Computed values

Calculations on MgNi3C (Pm-3m) with r²SCAN+rVV10 yield a formation energy of -0.1 eV per atom.

In the lab, LiFePO4 (Pnma) shows a formation enthalpy of -1616 kJ/mol (high-temperature drop calorimetry). With PBEsol, we obtain for LiFePO4 (Pnma) a formation energy of -2.0 eV per atom.

With r²SCAN+D3, we obtain for MnNi (P4/mmm) a formation energy of -0.3 eV per atom.

Measurements on AlV2C (P63/mmc) find a formation enthalpy of -188 kJ/mol (give or take 0.037, at 298 K, from a reaction's equilibrium temperature). Calculations on AlV2C MAX phase with optB86b-vdW yield a formation energy of -0.6 eV per atom.

Calculations on AlHfAu2 (Fm-3m, cubic) with BEEF-vdW yield a formation energy of -0.4 eV per atom.

With LAK, we obtain for Er2Ba3P4S16 (Pbcn, orthorhombic) a formation energy of -1.4 eV per atom.

With B3LYP, we obtain for Pt2B (P6_3/mmc, hexagonal) a formation energy of -0.2 eV per atom.

With B3LYP, we obtain for La2ZrS5 (Pnma) a formation energy of -2.3 eV per atom.

Calculations on iseite (Mo3Mn2O8) with r²SCAN+U yield a formation energy of -2.0 eV per atom.

As measured, Mn2SiO4 (Pnma) has a formation enthalpy of -2.5622 eV/atom (298 K). With LAK, we obtain for Mn2SiO4 (Pnma, orthorhombic) a formation energy of -2.5 eV per atom.

With revPBE, we obtain for C15 Fe2Y (Fd-3m, cubic) a formation energy of -0.1 eV per atom.

With PBE+D3, we obtain for In2Li2GeSe6 (Cc, monoclinic) a formation energy of -0.7 eV per atom.

In the lab, YAu2 (I4/mmm) shows a formation enthalpy of -253.8 kJ/mol (high-temperature direct synthesis calorimetry). Calculations on YAu2 (I4/mmm) with r²SCAN+D4 yield a formation energy of -0.9 eV per atom.

With PBEsol, we obtain for 2-MnP4 (P-1, triclinic) a formation energy of -0.5 eV per atom.

When SnF4 (I4/mmm) is measured, the formation enthalpy is -1188 kJ/mol, or -2.463 eV/atom (298.15 K). Calculations on SnF4 (I4/mmm) with PBEsol yield a formation energy of -2.4 eV per atom.

Measurements on Ti5Si3 (P63/mcm) find a formation enthalpy of -579.9 kJ/mol (hexagonal). With r²SCAN+D3, we obtain for hexagonal Ti5Si3 a formation energy of -0.8 eV per atom.

When InTe (I4/mcm) is measured, the formation enthalpy is -17.2 kcal/mol, or -0.373 eV/atom (298 K). With AM05, we obtain for InTe (Fm-3m, cubic) a formation energy of -0.3 eV per atom.

Calculations on SnBaS2 (P2_1/c, monoclinic) with r²SCAN+rVV10 yield a formation energy of -1.5 eV per atom.

Calculations on CsVO3 (Pbcm) with PBE+D3 yield a formation energy of -2.4 eV per atom.

Experimentally, NiS (P63/mmc) has a formation enthalpy of -92.8 kJ/mol (NiAs type, 298 K). With PBE, we obtain for alpha-NiS (P6_3/mmc, hexagonal) a formation energy of -0.3 eV per atom.

In experiments on NiZr2 (I4/mcm), the formation enthalpy is -0.323 eV per atom (by direct synthesis calorimetry). Calculations on CuAl2-type NiZr2 with PBE+D3 yield a formation energy of -0.4 eV per atom.

With HSE06, corrected for spin-orbit coupling, we obtain for Fe2P-type Pt2Ge a formation energy of -0.5 eV per atom.

Experiment gives SrSO4 (Pnma) a formation enthalpy of -1453.1 kJ/mol, or -2.5101 eV/atom (298 K). Calculations on celestine (SrSO4) (Pnma) with HSE06+D3 yield a formation energy of -2.4 eV per atom.

Measurements on Ag7AsS6 (P213) find a formation enthalpy of -201.9 kJ/mol (powder, 298 K, EMF with solid electrolyte). With revTPSS, we obtain for argyrodite-type Ag7AsS6 a formation energy of 0.0 eV per atom.